Q: What does rVV10 give for γ-H$_{4}$NBr (#129) (-0.75% uniaxial strain parallel to [100])?
A: The calculated direct band gap is 4.006 eV.

Task: estimate the N12 result for GeAsSe (Pnna) (+1.5% uniaxial strain along [010]).
Answer: calculated direct band gap 1.578 eV

Task: estimate the LC-ωPBE result for 2H-WS2 (P63/mmc) (+3% uniaxial strain along [11-20], other dimensions held).
Answer: calculated direct band gap 5.751 eV
In experiments on unstrained WS2 (P63/mmc), the smallest direct gap is 1.97 eV (spectroscopic ellipsometry).

Task: estimate the DFT-r2SCAN result for trigonal Cs$_{2}$RbI$_{3}$ (#164) (same cell size and shape as Cs$_{2}$RbBr$_{3}$).
Answer: calculated direct band gap 4.710 eV